Calculated properties

Li2LaBiSe4 (P2/m), Sb substituting for Se (next to 2 Bi, 1 La and 3 Li), 1 in 16
functional: HSE
substitution energy: 2.3 eV

intermetallic ScAgZn2 (F-43m), neutral scandium monovacancy, 32-atom cell
functional: r²SCAN
average DOS within approximately ±0.4 eV of the Fermi level: 0.404 states/eV per atom

intermetallic IrNi2(001) (I4/mmm), 5.1 Å film
functional: rVV10
work function: 5.1 eV

V3S4 (P63/m)
functional: optB88-vdW
average DOS within approximately ±0.4 eV of the Fermi level: 0.593 states/eV per atom

La3Ir8In (R3m), Ge substituting for In, 1 in 4
functional: HSE
substitution energy: 0.1 eV

ordered Cs0.5Rb0.5BrF (Cmcm)
functional: DFT-LDA
cell volume per atom: 26 Å³/atom

barium tungsten oxide (Ba3W2O9) (R-3c), iridium substituting for tungsten, 1 in 4
functional: HSE
remark: doubtful
theoretical maximum gap around the Fermi energy: 2.537 eV

Ag2In2SSe3 (C2), Cl substituting for S, 1 in 4
functional: optPBE-vdW
remark: doubtful: it includes the strain energy of another functional's geometry
substitution energy: 0.1 eV

intermetallic Pt2Pd3Cu (P4/mmm)
functional: r2SCAN+SOC
theoretical energy band gap: 0.0 eV

Al6GaPAs6 (R3m), neutral aluminum monovacancy (site 3 of 6), 42-atom cell, from the pure elements
functional: DFT-LDA
remark: doubtful: it includes the strain energy of another functional's geometry
energy of formation: 4.3 eV

magnesium nickel gold nitride (MgNi2AuN) (P4/mmm)
functional: r²SCAN
lattice parameter a: 3.810 angstrom
cell parameter along the c axis: 4.137 angstrom

intermetallic Ta2Mo9(001) (P-1), 13.6 Å film
functional: r²SCAN
⟨d_NN⟩: 2.662 angstrom
extent of the slab's atomic coordinates along the surface normal: 12.76 angstrom
minimum atomic pair distance r_min: 2.577 angstrom

epsilon-InSe (P-6m2)
functional: r2SCAN+D3(BJ)
theoretical maximum gap around the Fermi energy: 0.832 eV
theoretical energy gap between occupied and unoccupied states: 0.832 eV
experimental value: band gap 1.31 eV (4 K, near-band-edge photoluminescence peak)

intermetallic Hf2Zr3Rh3(010) (Immm), 11.7 Å film
functional: HSE
theoretical energy band gap: 0.0 eV

ordered InTe0.5S0.5 (Pmn21)
functional: r²SCAN
remark: doubtful: it relaxed to a cell whose proportions differ from the given one's by over 8%
Hill shear modulus: 14.53 GPa
Young's modulus E in the Hill approximation: 35.20 GPa
Poisson's ratio (Voigt–Reuss–Hill average): 0.211
speed of sound (longitudinal, polycrystalline): 2.720 km/s
polycrystalline transverse sound velocity: 1.645 km/s

B4 MgSe, silver substituting for magnesium, 1 in 24
functional: HSE03
theoretical maximum gap around the Fermi energy: 2.545 eV
net magnetic moment of the simulation cell (spin only): 1 Bohr magnetons
maximum spin magnetic moment on a single atom: 0.316 Bohr magnetons
experimental value: undoped MgSe (zincblende, F-43m): band gap 4.0 eV

Cr3Sr2As2O2 (C2), silicon substituting for arsenic, 1 in 8
functional: HSE
average DOS within approximately ±0.4 eV of the Fermi level: 0.204 states/eV per atom
spin polarisation near the Fermi level: 21.09 %
net magnetic moment of the simulation cell (spin only): 12.78 Bohr magnetons
maximum spin magnetic moment on a single atom: 3.436 Bohr magnetons

intermetallic BaIrRhCu (R3m)
functional: GGA-PBEsol
bulk elastic modulus: 90 GPa

CsClF6(11-20) (R-3m), 11.4 Å film
functional: r²SCAN
surface formation energy: 0.1 J/m^2

Al4CN2O (I-42m), neutral oxygen monovacancy, 40-atom cell, from the pure elements
functional: r²SCAN
energy of formation: 6.9 eV

intermetallic LaPtAu3 (Imm2)
functional: GGA-PBEsol
cell volume per atom: 20 Å³/atom

titanium ruthenium silicide (TiRu5Si4) (P4/mmm), (101) face, 11.5 Å film
functional: r²SCAN
average DOS within approximately ±0.2 eV of the Fermi level: 0.370 states/eV per atom

intermetallic SrAu2Ag2(100) (I4/mmm), 4.1 Å film
functional: SevenNet-l3i5 (machine-learned potential)
surface formation energy: 0.7 J/m^2

CoCu7 (P21/m), (010) surface, 6.2 Å film
functional: GGA-PBEsol
work function: 4.6 eV

rubidium palladium hydride (Rb2PdH4) (P42/mnm)
functional: PET-OMAD-S (machine-learned potential)
formation energy: -0.3 eV per atom

Al(110) (I4/mmm), 10.0 Å film
functional: GGA-PBEsol
surface formation energy: 1.1 J/m^2
experimental value: Al (fcc, Fm-3m): mean surface energy 1.14 J/m²

tantalum tungsten molybdenum sulfide (TaWMo2S8) (Pm), neutral tungsten on the molybdenum site (site 2 of 2), 24-atom cell
functional: r2SCAN+D3(BJ)
average outward displacement of the defect's nearest neighbors: -0.003 angstrom
largest host-atom relaxation distance: 0.006 angstrom

Ba3Sc2WO9 (P-3m1), neutral O vacancy (next to 2 Sc), 30-atom cell
functional: r²SCAN
maximum spin magnetic moment on a single atom: 0.244 Bohr magnetons

tin germanide (SnGe2) (I-4m2), (100) face, 6.3 Å film, hydrogen-capped
functional: r²SCAN
VBM depth below vacuum: 4.6 eV

Zr5TiN6 (C2/m), Nb substituting for Zr (site 1 of 3), 1 in 15
functional: r2SCAN+SOC
remark: doubtful: it includes the strain energy of another functional's geometry
substitution energy: 1.5 eV

Ba3Si2As4(001) (C2/c), 9.7 Å film
functional: HSE
⟨d_NN⟩: 2.647 angstrom
extent of the slab's atomic coordinates along the surface normal: 6.793 angstrom
minimum atomic pair distance r_min: 2.278 angstrom

Fe3PtPdNi3 (P4mm), neutral Pt-on-Pd antisite, 32-atom cell, from the pure elements
functional: PET-OMat-S (machine-learned potential)
energy of formation: -0.5 eV